- Ti2HgC2 (space group P4mm): DFT-PBE V/N 17 Å^3/atom
- rock-salt ZnS (space group Fm-3m): DFT-PBE V/N 17 Å^3/atom [measured: ZnS (P63mc): volume 19.81 Å³/atom (diffraction)]
- intermetallic TiWRu2 (space group P4/mmm, No. 123), biaxial ε∥ = -1.5%, (001) plane: PET-OMAD-S (machine-learned potential) V/N 14 Å^3/atom
- ordered CsI0.5Br0.5 (space group Fm-3m, No. 225): LAK V/N 45 Å^3/atom